Calculated properties

formula & symmetry & system & functional & remark & maximum zone-center phonon frequency (no LO-TO splitting) [1/cm] & experimental value \\
\hline
orthorhombic BrIOSr$_{2}$ & Ima2 & - & r2SCAN & without LO-TO splitting & 468 & - \\
MgTa2Ti & P4/mmm & - & MACE-MPA-0 (machine-learned potential) & without LO-TO splitting & 218 & - \\
wurtzite CdS & P63mc & -2.25% uniaxial strain along [1-100], other dimensions held & PBEsol & without LO-TO splitting & 308 & CdS (F-43m): highest zone-centre phonon = 246 cm⁻¹ (film, 4.1 nm, 100 K, in situ resonant Raman) \\
rhombohedral Cu$_{2}$LaPd & R3m & - & PET-OMat-S (machine-learned potential) & without LO-TO splitting & 208 & - \\
monoclinic hafnium trisulphide (HfS$_{3}$) & P2$_{1}$/m & uniaxial [010] strain of +4.5% & rVV10 & without LO-TO splitting & 493 & unstrained HfS3 (P21/m): highest zone-centre phonon = 527 cm⁻¹ (298 K, Ag mode, Raman) \\
tetragonal InTi$_{3}$ & I4/mmm & ε = +2% along [001], all other strain components zero & MACE-MPA-0 (machine-learned potential) & without LO-TO splitting & 186 & - \\
KLaBaF6 & P-6 & on the lattice of KLaPbF6 & PBEsol & without LO-TO splitting & 408 & - \\
Pd8Al & I4/mmm & - & r2SCAN & without LO-TO splitting & 224 & - \\